DFT results

Ba5I2O9Ru2 in R-3m, #166
functional: HSE
computed min. direct gap: 2.60 eV

copper niobium oxide (CuNbO3) in R3c, #161
functional: r²SCAN
computed min. direct gap: 0.81 eV
expt.: CuNbO3 (C2/m): smallest direct gap = 2.09 eV (powder, diffuse reflectance)

Zn5SnS6 in C2/m
functional: HSE
computed min. direct gap: 2.87 eV

lanthanum bismuth selenide (La3BiSe3) in P213, #198
functional: HSE
computed min. direct gap: 1.28 eV
computed Eg^SOC: 1.05 eV

CuGaCOCl4 in P-1
functional: HSE
computed min. direct gap: 5.13 eV

Al3SbSeTe2 in Pc, #7
functional: HSE
computed min. direct gap: 2.42 eV
computed Eg^SOC: 2.19 eV

Mn2Cr(BO3)3 in C2/c
functional: HSE
computed min. direct gap: 3.00 eV
density: 4.22 g cm⁻³
signed distance to the hull of all other phases (positive above): 5 meV/atom

Sr2TiGeO6 in P4/mmm
functional: HSE
computed min. direct gap: 4.21 eV
computed Eg^SOC: 4.08 eV

Ag6O8Re2SeTe in P21, #4
functional: HSE
computed min. direct gap: 2.30 eV
computed Eg^SOC: 2.27 eV

lithium lanthanum arsenide (Li3La2As3) in P63/mcm, #193
functional: HSE
computed min. direct gap: 0.97 eV

Au2SiS3 in Fmmm
functional: HSE
computed min. direct gap: 2.40 eV

pyrochlore lutetium dititanate
functional: HSE
computed min. direct gap: 4.36 eV
computed Eg^SOC: 4.32 eV

Cs3Ga2(NH3)(NH2)F8 in P1
functional: HSE
computed min. direct gap: 4.72 eV
density: 3.56 g cm⁻³

strontium cerium oxide (Sr5Ce2O8) in Cmcm, #63
functional: HSE
computed min. direct gap: 2.43 eV
computed Eg^SOC: 2.25 eV

B3LiNaSi in R-3m, #166
functional: HSE
computed min. direct gap: 1.75 eV

AlCd2O6Sb in P21/c, #14
functional: HSE
computed min. direct gap: 3.37 eV
computed Eg^SOC: 3.37 eV

indium orthoarsenate in P3121, #152
functional: HSE
computed min. direct gap: 4.60 eV
computed Eg^SOC: 4.48 eV
density: 4.35 g cm⁻³
signed distance to the hull of all other phases (positive above): 64 meV/atom

potassium sodium indium antimonide (K2NaInSb2) in Ibam, #72
functional: HSE
computed min. direct gap: 1.20 eV
computed Eg^SOC: 0.97 eV

Ga2AlP3HCl in C2/m
functional: HSE
computed min. direct gap: 2.49 eV
computed Eg^SOC: 2.30 eV

S4Se2Si3 in Ibam, #72
functional: HSE
computed min. direct gap: 3.18 eV
computed Eg^SOC: 3.09 eV

ErKO6Si2 in C2/c, #15
functional: HSE
remark: 4f levels left out
computed min. direct gap: 6.89 eV
computed Eg^SOC: 6.89 eV

lanthanum bismuth oxide (La2Bi4O9) in P-1, #2
functional: r²SCAN
computed min. direct gap: 2.79 eV

Cl4Lu2O in P42/n, #86
functional: HSE
computed min. direct gap: 6.00 eV

alpha-LiAlO2 in R-3m
functional: HSE
computed min. direct gap: 8.53 eV

aluminum vanadium oxide (AlV2O5) in Cmcm, #63
functional: r²SCAN+rVV10
computed min. direct gap: 0.39 eV

K2BaV2(PO4)4 in P-1
functional: r²SCAN+U
computed min. direct gap: 1.05 eV

manganese indium chloride (Mn3In2Cl8) in C2/m, #12
functional: HSE
computed min. direct gap: 4.20 eV

Mg3Ga2Te4O18 in R32
functional: HSE
computed min. direct gap: 3.92 eV
computed Eg^SOC: 3.89 eV

La4O5Te in P-3m1, #164
functional: HSE
computed min. direct gap: 2.02 eV
computed Eg^SOC: 1.73 eV

copper sesquioxide in R-3c, #167
functional: r²SCAN+U
computed min. direct gap: 0.97 eV

potassium gallium selenide (KGaSe2) in I4/mcm, #140
functional: HSE
computed min. direct gap: 3.31 eV
computed Eg^SOC: 2.96 eV
density: 4.12 g cm⁻³
signed distance to the hull of all other phases (positive above): 35 meV/atom

delafossite silver aluminium oxide in R-3m, #166
functional: HSE
computed min. direct gap: 4.16 eV
computed Eg^SOC: 2.83 eV
density: 6.28 g cm⁻³
signed distance to the hull of all other phases (positive above): -32 meV/atom
expt.: band gap = 3.2 eV (3-layer polytype, powder, diffuse reflectance)